Calculated properties

Calculations on tetragonal B2 Fe1 Ni1 (I-4m2, No. 119) ((100) plane strained biaxially by +3.6%, remaining dimensions unchanged) with GGA-PBE yield a density of states within about 0.2 eV of the Fermi level of 0.605 states/eV per atom, a spin polarisation near the Fermi level of -13.87 %, a largest spin moment on one atom of 1.483 μB, an energy relative to the unstrained cell of 35.41 meV/atom and a mean in-plane stress, positive in tension of 18.03 GPa. Calculations on Ni3Si (Pm-3m) (at 2.5 GPa) with GGA-PBEsol (remark: doubtful) yield a density of states within about 0.2 eV of the Fermi level of 0.444 states/eV per atom. Calculations on rock-salt HgTe with r²SCAN yield a density of states within about 0.2 eV of the Fermi level of 0.584 states/eV per atom, a mean Fermi velocity of 7.720 10⁵ m/s and an energy relative to the P3221 structure of 113.0 meV/atom. With AM05, we obtain for cubic Hf1 Si2 (Fm-3m, No. 225) a density of states within about 0.2 eV of the Fermi level of 0.739 states/eV per atom, a mean Fermi velocity of 5.278 10⁵ m/s and an energy relative to the Fddd structure of 861.2 meV/atom. With GGA-PBEsol, we obtain for monoclinic Au1 Cu1 Hf2 Zr2 (C2/m, No. 12) ((010) in-plane biaxial strain of -3%) a density of states within about 0.2 eV of the Fermi level of 0.576 states/eV per atom, an energy relative to the unstrained cell of 21.94 meV/atom and a mean in-plane stress, positive in tension of -6.080 GPa. Calculations on CaF2-type Al2Pt with GGA-PBEsol yield a density of states within about 0.2 eV of the Fermi level of 0.394 states/eV per atom, a mean Fermi velocity of 9.947 10⁵ m/s, a shear modulus (Hill average) of 41.17 GPa, a Young's modulus (Hill average) of 112.4 GPa, an elastic constant C11 of 184.8 GPa and an elastic constant C12 of 115.3 GPa. With GGA-PBEsol, we obtain for CoPtNiAl3 (Amm2) a density of states within about 0.2 eV of the Fermi level of 0.537 states/eV per atom, a spin polarisation near the Fermi level of -14.87 % and a largest spin moment on one atom of 0.569 μB. As measured, Cr2 Te3 (trigonal, Cr-deficient NiAs-type, P-31c) has an ordered moment of 2.6 μB (for Cr, neutron diffraction). Calculations on rhombohedral Cr2 Te3 (R-3, No. 148) with AM05 yield a density of states within about 0.2 eV of the Fermi level of 0.351 states/eV per atom, a spin polarisation near the Fermi level of 42.88 % and a largest spin moment on one atom of 2.796 μB. Calculations on WO2 (P42/mnm) (on the lattice of SnO2) with GGA-PBE yield a density of states within about 0.2 eV of the Fermi level of 0.873 states/eV per atom, a shear modulus (Hill average) of 62.41 GPa, a Young's modulus (Hill average) of 166.5 GPa, an elastic constant C11 of 236.7 GPa, an elastic constant C12 of 160.0 GPa and an elastic constant C13 of 153.4 GPa. With TPSS, we obtain for monoclinic Na1 Sb2 (C2/m, No. 12) a density of states within about 0.2 eV of the Fermi level of 0.092 states/eV per atom. Experiment gives Pt (Fm-3m) a shear modulus of 61.2 GPa (fcc), a Young's modulus of 168 GPa (293 K), a C11 of 347 GPa (fcc) and a C12 of 250.7 GPa (cubic, single crystal). With rVV10, we obtain for face-centered cubic Pt a density of states within about 0.2 eV of the Fermi level of 2.002 states/eV per atom, a mean Fermi velocity of 3.855 10⁵ m/s, a shear modulus (Hill average) of 47.21 GPa, a Young's modulus (Hill average) of 132.4 GPa, an elastic constant C11 of 276.1 GPa and an elastic constant C12 of 200.8 GPa. With AM05, we obtain for monoclinic Ni1 Si4 Zr3 (Pm, No. 6) (same cell size and shape as Ti3NiSi4) a density of states within about 0.2 eV of the Fermi level of 0.474 states/eV per atom. Calculations on Ti2NbN3 (Immm) (+1.5% biaxial strain in the (001) plane) with GGA-PBEsol yield a density of states within about 0.2 eV of the Fermi level of 0.415 states/eV per atom, an energy relative to the unstrained cell of 7.148 meV/atom and a mean in-plane stress, positive in tension of 8.435 GPa. With GGA-PBE, we obtain for hexagonal Ge1 Pd4 Si1 (P-6m2, No. 187) a density of states within about 0.2 eV of the Fermi level of 0.507 states/eV per atom. Calculations on Lu2SiGe (Pmn21) with GGA-PBE yield a density of states within about 0.2 eV of the Fermi level of 0.391 states/eV per atom. Calculations on tetragonal Al1 Co1 Ni1 Pt1 (P4mm, No. 99) with PW91 yield a density of states within about 0.2 eV of the Fermi level of 1.045 states/eV per atom, a mean Fermi velocity of 2.263 10⁵ m/s, a spin polarisation near the Fermi level of -46.24 % and a largest spin moment on one atom of 1.270 μB. With GGA-PBE, we obtain for LaNi2SnSi (I4mm) a density of states within about 0.2 eV of the Fermi level of 0.770 states/eV per atom. With WC, we obtain for cubic Cs1 K1 (Pm-3m, No. 221) a density of states within about 0.2 eV of the Fermi level of 0.993 states/eV per atom and a mean Fermi velocity of 4.355 10⁵ m/s. With LAK, we obtain for hexagonal Ge1 Pb1 (P63mc, No. 186) a density of states within about 0.2 eV of the Fermi level of 0.120 states/eV per atom. With GGA-PBE, we obtain for rhombohedral Mn1 Se3 Sn1 (R3, No. 146) (+2% [0001] uniaxial strain) a density of states within about 0.2 eV of the Fermi level of 0.412 states/eV per atom, a spin polarisation near the Fermi level of 9.85 %, a largest spin moment on one atom of 4.043 μB, an energy relative to the unstrained cell of 1.059 meV/atom and a uniaxial stress, positive in tension of 0.763 GPa. With GGA-PBEsol, we obtain for rhombohedral C5 Nb1 Ta2 Ti2 (R3m, No. 160) (-1.5% [0001] uniaxial strain) a density of states within about 0.2 eV of the Fermi level of 0.322 states/eV per atom, an energy relative to the unstrained cell of 3.509 meV/atom and a uniaxial stress, positive in tension of -7.018 GPa. Calculations on Na2InGa (F-43m) with r²SCAN yield a density of states within about 0.2 eV of the Fermi level of 0.139 states/eV per atom. Calculations on monoclinic Fe2 Ni5 (C2/m, No. 12) ((001) in-plane biaxial strain of +3%) with GGA-PBEsol yield a density of states within about 0.2 eV of the Fermi level of 1.111 states/eV per atom, a spin polarisation near the Fermi level of -69.15 %, a largest spin moment on one atom of 2.682 μB, an energy relative to the unstrained cell of 16.34 meV/atom and a mean in-plane stress, positive in tension of 7.726 GPa. Calculations on tetragonal Cu2 Se2 Tl1 (I4/mmm, No. 139) (same cell size and shape as Cu2TlTe2) with TPSS yield a density of states within about 0.2 eV of the Fermi level of 0.522 states/eV per atom. With r²SCAN, we obtain for cubic Ba1 La1 O6 Ti2 (Fm-3m, No. 225) (shear strain of +2.25% between the [001] and [110] directions) a density of states within about 0.2 eV of the Fermi level of 0.270 states/eV per atom, an energy relative to the unstrained cell of 2.052 meV/atom and a shear stress of 2.347 GPa. With r2SCAN+D3(BJ), we obtain for HgSiF6 (P4/mmm) a density of states within about 0.2 eV of the Fermi level of 0.084 states/eV per atom. With GGA-PBEsol, we obtain for hexagonal Hf1 Se2 (P63/mmc, No. 194) (remark: doubtful) a density of states within about 0.2 eV of the Fermi level of 0.179 states/eV per atom. With GGA-PBEsol, we obtain for cubic Gd1 Sc1 (Pm-3m, No. 221) (same cell size and shape as AgGd) a density of states within about 0.2 eV of the Fermi level of 1.278 states/eV per atom, a mean Fermi velocity of 3.490 10⁵ m/s, a spin polarisation near the Fermi level of 5.66 % and a largest spin moment on one atom of 7.069 μB. With MS2, we obtain for tetragonal Cr3 P1 Sn1 (P-421m, No. 113) (remark: doubtful) a density of states within about 0.2 eV of the Fermi level of 0.461 states/eV per atom, a spin polarisation near the Fermi level of 59.49 % and a largest spin moment on one atom of 2.791 μB. Calculations on AgSn (P3m1) with GGA-PBE (remark: doubtful: it relaxed to a cell whose proportions differ from the given one's by over 8%) yield a density of states within about 0.2 eV of the Fermi level of 0.479 states/eV per atom and a mean Fermi velocity of 7.805 10⁵ m/s. Calculations on monoclinic Al2 Ni1 Zn1 Zr2 (C2/m, No. 12) ((001) in-plane biaxial strain of -2%) with GGA-PBEsol yield a density of states within about 0.2 eV of the Fermi level of 0.673 states/eV per atom, an energy relative to the unstrained cell of 8.731 meV/atom and a mean in-plane stress, positive in tension of -4.507 GPa. With GGA-PBE, we obtain for monoclinic Ge2 Ni1 Ru1 (P21, No. 4) (remark: doubtful) a density of states within about 0.2 eV of the Fermi level of 0.210 states/eV per atom.